DFT results

## orthorhombic Al2LuN3 (Immm)
MACE-MPA-0 (machine-learned potential) results
remark: without LO-TO splitting
top optical phonon: 666 cm⁻¹

## trigonal AuAg2I3 (P-3m1)
PET-OMat-S (machine-learned potential) results
remark: without LO-TO splitting
top optical phonon: 104 cm⁻¹

## wurtzite beryllium selenide, under biaxial strain of -1.5% in the (0001) plane
PBEsol results
remark: without LO-TO splitting
top optical phonon: 574 cm⁻¹
expt.: BeSe (F-43m): highest zone-centre phonon 501 cm⁻¹ (film, Raman scattering)

## tetragonal HgCdS2 (P-4m2), shear strain of +4.5% between the [110] and [001] directions
PBEsol results
remark: without LO-TO splitting
top optical phonon: 278 cm⁻¹

## akimotoite (magnesium metasilicate) (R-3), under uniaxial strain of +2% in the [0001] direction, other dimensions fixed
PET-OMat-S (machine-learned potential) results
remark: without LO-TO splitting
top optical phonon: 744 cm⁻¹
expt.: unstrained MgSiO3 (R-3): highest zone-centre phonon 802 cm⁻¹ (powder, 293 K, Raman spectroscopy)

## rhombohedral SnMg2GeO6 (R3), under 2 GPa
SevenNet-0 (machine-learned potential) results
remark: without LO-TO splitting
top optical phonon: 638 cm⁻¹

## tetragonal PbRbI2Br (P4/mmm)
PBEsol results
remark: without LO-TO splitting
top optical phonon: 102 cm⁻¹

## orthorhombic AlB3N3P (Pmm2)
PET-OMat-S+D3(BJ) (machine-learned potential) results
remark: without LO-TO splitting
top optical phonon: 1273 cm⁻¹